| compound | space group | functional | remark | result | expt. |
|---|---|---|---|---|---|
| barium gallate (BaGa2O4) | No. 88 | r2SCAN+D3(BJ)-ATM | doubtful | directional harmonic mean hole mass ⟨1/mh*⟩⁻¹ 1.048 m₀ | - |
| Hg2Mg2Se3Te | No. 156 | LDA | - | average volume per atom 29 Å³/atom | - |
| In4BNP4 | R3m | PET-OMAD-S (machine-learned potential) | - | enthalpy of formation 0.1 eV atom⁻¹ | - |
| NiSrCl6 | No. 166 | r²SCAN | doubtful | CBM effective mass 0.46 m₀ | - |
| NiRu2Mo | No. 123 | HSE12s | - | DOS within ~0.2 eV of EF 0.400 states/eV per atom; mean Fermi velocity ⟨vF⟩ 7.104 10⁵ m/s | - |
| LaYAl2In2 | P-3m1 | PET-OMAD-S (machine-learned potential) | - | shear modulus (VRH average) 37.78 GPa; Young's modulus (Voigt–Reuss–Hill average) 93.60 GPa; elastic stiffness coefficient c11 127.9 GPa; elastic stiffness coefficient c12 42.97 GPa; elastic stiffness coefficient c13 43.56 GPa; elastic stiffness coefficient c33 60.04 GPa | - |
| magnesium germanium nitride (MgGeN2) | No. 160 | rev-vdW-DF2 | - | calculated band gap 0.2 eV | MgGeN2 (Pna21): band gap 4.28 eV (film, optical transmittance) |
| LiYAuGa | F-43m | PBEsol | - | DOS within ~0.2 eV of EF 0.513 states/eV per atom; shear modulus (VRH average) 11.21 GPa; Young's modulus (Voigt–Reuss–Hill average) 31.93 GPa; elastic stiffness coefficient c11 77.43 GPa; elastic stiffness coefficient c12 67.30 GPa; elastic stiffness coefficient c44 18.92 GPa | - |